Simulation summary

LAK gives TaVSi (space group Imma) a mean atomic volume of 14.7 A^3/atom. PET-MAD-S 1.6 (machine-learned potential) predicts that MgS (space group R3m) has a mean atomic volume of 22.7 A^3/atom. As measured, MgS (Fm-3m) has a volume of 17.61 Å³/atom (diffraction). vdW-DF gives CsCl-type cesium iodide (space group Pm3̄m, cubic) (at 2 GPa) a mean atomic volume of 44.6 A^3/atom. In experiments on CsI (Pm-3m) at ambient pressure, the volume is 47.62 Å³/atom (diffraction). DFT-r2SCAN predicts that ordered Cs₀.₅Li₀.₅CuBr₂ (space group I222, orthorhombic) (-1% uniaxial strain along [100]) has a mean atomic volume of 32.2 A^3/atom. r²SCAN-L gives SnScTe (space group P4/nmm, tetragonal) (at 1 GPa) a mean atomic volume of 24.9 A^3/atom. DFT-r2SCAN predicts that Zn₂Rh₃Sb (space group P3̄m1, trigonal) (+1% uniaxial strain along [11-20]) has a mean atomic volume of 14.5 A^3/atom. DFT-PBEsol predicts that MnPb (space group P213) has a mean atomic volume of 19.4 A^3/atom. DFT-r2SCAN gives K2Li4AsSb (space group Pmm2) a mean atomic volume of 25.3 A^3/atom. DFT-PBEsol gives β′-molybdenum trioxide (+1% biaxial strain in the (001) plane) a mean atomic volume of 13.9 A^3/atom. Experimentally, unstrained MoO3 (P21/c) has a volume of 13.18 Å³/atom (diffraction). r²SCAN+rVV10 predicts that In₃NiLa₄ (space group Pmm2, orthorhombic) has a mean atomic volume of 29.8 A^3/atom. PET-MAD-S 1.6 (machine-learned potential) predicts that Pb₂AuNi (space group P3̄m1, trigonal) has a mean atomic volume of 21.9 A^3/atom. DFT (LDA) predicts that CoRhP (space group P4/nmm, tetragonal) has a mean atomic volume of 11.4 A^3/atom. vdW-DF2 gives VNO₂F₆ (space group Cmmm, orthorhombic) a mean atomic volume of 11.9 A^3/atom. PET-OMAD-S (machine-learned potential) predicts that ordered W₀.₇₅Mo₀.₂₅ (space group Immm, orthorhombic) has a mean atomic volume of 15.6 A^3/atom. MACE-MPA-0 (machine-learned potential) gives Sn₄Ni (space group I4/mmm, tetragonal) (-1.2% biaxial strain in the (001) plane) a mean atomic volume of 23.8 A^3/atom. PET-MAD-S 1.6+D3(BJ) (machine-learned potential) predicts that ordered BeZn₁.₅Cd₀.₅SeSTe (space group P1, triclinic) has a mean atomic volume of 21.8 A^3/atom.